DFT results

* hcp Mg in P63/mmc, -1.2% uniaxial strain along [11-20]: r2SCAN average DOS within approximately ±0.2 eV of the Fermi level 0.362 states/eV per atom, average band velocity magnitude at E_F 9.302 10⁵ m/s, Drude ħω_p (rms average over x, y and z) 7.366 eV, (ρλ)_avg over directions 10.57 10⁻¹⁶ Ω m², strain energy E_s 0.527 meV atom⁻¹, uniaxial stress σ (positive in tension) -0.734 GPa
* O6 Pb2 Ti1 Zr1 in Cm: HSE06 enthalpy of formation -2.45 eV per atom
* S1 Si1 Y2 in I4₁/amd: PBEsol (remark: without LO-TO splitting) highest phonon wavenumber at q = 0 (without LO–TO splitting) 308 cm^-1
* Sn2AsI in R-3m: r2SCAN average DOS within approximately ±0.2 eV of the Fermi level 0.092 states/eV per atom
* As2 P2 Si1 Sn1 Zn2 in P1: r2SCAN hole effective mass (harmonic mean over directions) 0.207 m₀, ω_max(Γ) of the simulation cell 451.1 cm^-1, mixing enthalpy with respect to I-4 Zn₂SnSiAs₄ and I-4 Zn₂SnSiP₄ 3.048 meV atom⁻¹
* Bi1 Sc3 Se4 Te2 in Cm: r2SCAN+rVV10 V/N 27.3 A^3/atom
* Cl4 Li1 Mg1 Rb1 in I4mm: optB88-vdW average electron effective mass 0.47 m₀
* C54 TiSi₂ in Fddd, -1% biaxial strain in the (010) plane: r2SCAN longest Ti–neighbour distance in the first coordination sphere 2.779 Å, strain component in the direction normal to (010) 0.133 %
* TaS2 in R-3m, -2.4% uniaxial strain along [1-100]: HSE06+D3(BJ) (remark: without LO-TO splitting) highest phonon wavenumber at q = 0 (without LO–TO splitting) 407 cm^-1 [observed: unstrained TaS2 (2H, P63/mmc): highest zone-centre phonon 400 cm⁻¹ (Raman spectroscopy)]
* P2 Sc1 Zr1 in R-3m: HSE06 average DOS within approximately ±0.2 eV of the Fermi level 0.330 states/eV per atom, average band velocity magnitude at E_F 7.262 10⁵ m/s
* As4 Se3 in R-3m, at 1.5 GPa: MACE-MPA-0+D3(BJ) (machine-learned potential) lowest Γ-point phonon frequency excluding acoustic modes (imaginary reported as negative) 54.70 cm^-1
* Ag1 Cu5 Ta2 in P4/mmm: PBEsol V/N 13.5 A^3/atom
* Ir1 Rh7 in Fm-3m: PET-MAD-S 1.6 (machine-learned potential) (remark: without LO-TO splitting) highest phonon wavenumber at q = 0 (without LO–TO splitting) 234 cm^-1
* Ag1 Ni1 Zn2 in P4/mmm, on the lattice of RhNiZn2: PBEsol (remark: without LO-TO splitting) highest phonon wavenumber at q = 0 (without LO–TO splitting) 277 cm^-1
* Br3 H2 I1 Sc2 in P3m1: r2SCAN+D3(BJ) lowest Γ-point phonon frequency excluding acoustic modes (imaginary reported as negative) 18.27 cm^-1
* Cl6 K1 Mg1 Sb1 in P312: r2SCAN average electron effective mass 1.40 m₀